Computed values

SevenNet-0 (machine-learned potential) gives TaNb5C3N3 (space group Cm, monoclinic) an E_f of -0.79 eV per atom.

PBEsol predicts that MgGdIr4 (space group F-43m) has a calculated density of 15.47 g cm⁻³, a mean nearest-neighbour distance of 2.769 angstrom, a lattice parameter a of 7.418 angstrom and an average nearest-neighbor distance at the 6-coordinate Ir site of 2.623 angstrom.

RPBE gives CaCu5-type LaCo5 a net magnetic moment μ of 1.20 μB/atom. In experiments on LaCo5 (P6/mmm), the saturation moment per atom is 1.22 μB.

PBEsol predicts that ordered Mo0.5W0.5O3 (space group P4mm, tetragonal) (+2.25% (001) biaxial strain, out-of-plane dimension fixed) has an E(ε) − E(0) of 20.79 meV atom⁻¹ and a direction-averaged in-plane stress σip (positive for tension) of 10.64 GPa.

SevenNet-0 (machine-learned potential) gives InGaAlN3 (space group Cm, monoclinic) (+2% axial strain in the [100] direction) a volume per atom of 12.8 A^3/atom.

LDA gives rhombohedral BaTiO3 (space group R3m, rhombohedral) ((0001) biaxial strain, ε = -0.8%) an E(ε) − E(0) of 1.978 meV atom⁻¹ and a direction-averaged in-plane stress σip (positive for tension) of -3.348 GPa.

PBE0@PBE predicts that Cs2Y2S3O (space group Pm, monoclinic) has a computed Eg of 3.72 eV.

PBE predicts that SnCdTe2 (space group P-6m2) has a DOS near EF (about ±0.2 eV) of 0.202 states/eV per atom.

PBE gives La2FeAlO6 (space group P4/mmm) a DOS near EF (about ±0.2 eV) of 0.254 states/eV per atom and a degree of spin polarisation around EF of -56.15 %.

PBEsol predicts that Cd4Mg2SeS5 (space group P3m1) has a Debye temperature from elastic constants of 235.1 K.

MACE-MPA-0 (machine-learned potential) gives Fe4Ta2O9 (space group P-3c1, trigonal) ((0001) biaxial strain, ε = -1.5%) an E(ε) − E(0) of 3.847 meV atom⁻¹ and a direction-averaged in-plane stress σip (positive for tension) of -3.477 GPa.

LDA predicts that rock-salt ZrN (space group Fm-3m, cubic) ((001) biaxial strain, ε = +1%) has a volume per atom of 11.8 A^3/atom. As measured, unstrained ZrN (Fm-3m) has a volume of 11.99 Å³/atom (diffraction).